Calculations on IrSe$_2$ (Pnma, orthorhombic) with HSE06+D3 yield a unit-cell parameter a of 20.646 Å, a unit-cell edge length b of 3.714 Å and a c-axis lattice parameter of 5.865 Å. When it is measured, a = 20.94, b = 3.74, c = 5.93 Å (diffraction, on the paper's own axes).
Calculations on kesterite-type SnZnCu$_2$S$_4$ with vdW-DF2 yield a unit-cell parameter a of 5.637 Å and a c-axis lattice parameter of 11.256 Å. When it is measured, a = 5.436, c = 10.835 Å (powder XRD).